Simulation summary

Sn2GeSe6 [C2/m] | PBE+D3(BJ) | lattice parameter a 13.66 angstrom | b-axis lattice constant 3.767 angstrom | c lattice constant 8.876 angstrom | D_calc 5.878 g/cm3 | mean distance to the closest neighbouring atom 2.651 angstrom | β (conventional cell) 104.2 °
GaAl5N4As2 [P3m1, No. 156], Si_{N} (site 1 of 4), on 1 of 16 sublattice sites | PBE | lattice parameter a 3.440 angstrom | c lattice constant 17.40 angstrom | mean dopant-site bond length (CN = 4) 2.284 angstrom | per-atom volume change ΔV/V0 3.469 %
NaAgF2 [Pm, No. 6], O_{F} (site 5 of 6), 16.7% O doping | PBEsol | lattice parameter a 5.710 angstrom | b-axis lattice constant 3.201 angstrom | c lattice constant 8.744 angstrom | mean dopant-site bond length (CN = 6) 2.325 angstrom | per-atom volume change ΔV/V0 -0.764 %
dhcp aluminum [P6_3/mmc, No. 194], B_{Al} (site 1 of 2), +2% biaxial strain in the (0001) plane, 1/36 doping | PBEsol | lattice parameter a 2.893 angstrom | c lattice constant 9.187 angstrom | mean dopant-site bond length (CN = 12) 2.951 angstrom | per-atom volume change ΔV/V0 -0.188 %
orthorhombic tridymite (SiO2) [C2221] | PBEsol | lattice parameter a 4.971 angstrom | b-axis lattice constant 8.842 angstrom | c lattice constant 8.325 angstrom | D_calc 2.181 g/cm3 | mean distance to the closest neighbouring atom 1.625 angstrom | shortest interatomic distance 1.619 angstrom; vs expt.: a = 5.034, b = 8.755, c = 8.212 Å (diffraction, on the paper's own axes), density 2.26 g/cm³ (α-tridymite, natural mineral)
GeBi2Te4 [R3m, No. 160] | rVV10 | lattice parameter a 4.421 angstrom | c lattice constant 42.39 angstrom | D_calc 6.950 g/cm3 | mean distance to the closest neighbouring atom 3.075 angstrom | average layer spacing d_avg 14.13 angstrom; vs expt.: GeBi2Te4 (trigonal, R-3m): density 7.512 g/cm³ (X-ray density)
ScSi2TaO8 [I-4m2, No. 119], Sb_{Si} (site 1 of 2), on 1 of 6 sublattice sites | r²SCAN | lattice parameter a 6.544 angstrom | c lattice constant 6.109 angstrom | mean dopant-site bond length (CN = 4) 1.910 angstrom | per-atom volume change ΔV/V0 4.827 %
niobium diphosphide (NbP2) [C2/m, No. 12] | r²SCAN | lattice parameter a 8.863 angstrom | b-axis lattice constant 3.292 angstrom | c lattice constant 7.554 angstrom
Mg3Ag4In [R-3m] | PBEsol | lattice parameter a 4.662 angstrom | c lattice constant 22.91 angstrom
B1 hafnium carbide, Ge_{C}, on 1 of 16 sublattice sites | r²SCAN | lattice parameter a 4.685 angstrom | mean dopant-site bond length (CN = 6) 2.486 angstrom | per-atom volume change ΔV/V0 3.317 %
Ga2Al5 [R-3m, No. 166], Pb_{Al} (site 2 of 3), 5% Pb doping | PBE | lattice parameter a 2.891 angstrom | c lattice constant 52.49 angstrom | mean dopant-site bond length (CN = 12) 3.226 angstrom | per-atom volume change ΔV/V0 6.393 %
HfTiO4 [P21212], F substituting for O (next to 2 Hf and 1 Ti), 6.25% F | PBEsol | lattice parameter a 4.709 angstrom | b-axis lattice constant 5.118 angstrom | c lattice constant 5.652 angstrom | mean dopant-site bond length (CN = 3) 2.177 angstrom | per-atom volume change ΔV/V0 1.272 %